compound  symmetry  case  functional  volume [Å³/atom]  measured
ErCoGa2  Cmcm  -  r2SCAN  16.6  -
AlNaCs2Cl6  Fm-3m  -  r2SCAN+rVV10  26.3  -
VCrLiO4  Imma  -  r2SCAN+U  10.1  -
AcB3O6  C2/c  -  r2SCAN  11.2  -
BaYS2  P63/mmc  -  r2SCAN  25.9  -
BaCu  P63/mmc  -  PBE  36.0  -
Sc2Ti8As11  P-6m2  -  r2SCAN  18.3  -
Tl8Sm7InSe16  P2/m  no spin  r2SCAN+rVV10  29.4  -
SrRh2B2  Fddd  -  r2SCAN  15.1  volume 15.02 Å³/atom (diffraction)
HgPd2Ac2  Pmmn  -  r2SCAN+rVV10  26.9  -
BaSr3Al8  Pmm2  -  r2SCAN  25.7  -
GdLuAl2O6  Pmn21  -  r2SCAN  10.2  -
Ag3AsS4  Pmn21  -  r2SCAN  22.6  volume 22.33 Å³/atom (diffraction)
TiBrCl  P-3m1  -  r2SCAN+rVV10  21.6  -
SnIrNb  P-62m  -  r2SCAN  18.3  -
ZnBePoTe  Pmc2_1  -  r2SCAN+rVV10  26.5  -
MgF2  Pnma  -  r2SCAN  11.6  MgF2 (P42/mnm): volume 10.88 Å³/atom (diffraction)
Zn2SrSi2O7  Cmcm  -  r2SCAN  13.4  -
NiPtGe  P4/nmm  -  r2SCAN  13.6  -
LiRh  P-6m2  -  r2SCAN  13.2  -
BiCdO2Cl  P21/m  -  r2SCAN+rVV10  18.5  volume 18.65 Å³/atom (293 K, diffraction)
Na13C6H6Cl13  Cccm  -  r2SCAN  17.0  -
Tl2CdCl4  P21  -  r2SCAN+rVV10  30.4  -
Hf2Te  I4/mmm  -  r2SCAN+rVV10  21.5  -
Ga22Rh11Mg4Li7  C2/m  -  BEEF-vdW  14.9  -
Ga7Pd3  Im-3m  treated as non-magnetic  r2SCAN  16.9  -
HgInGaS4  I-4  -  r2SCAN  24.2  -
MgSr2Ge2  Cmcm  -  r2SCAN  27.4  -
perovskite-type Rh3NdB  -  -  r2SCAN  15.1  volume 14.92 Å³/atom (diffraction)
Al2TlAsS2  P-4m2  -  r2SCAN+rVV10  23.0  -
CuCaP  P6_3/mmc  -  r2SCAN+rVV10  18.1  -
CoUAs2  P4/nmm  -  r2SCAN  18.1  volume 17.95 Å³/atom (diffraction)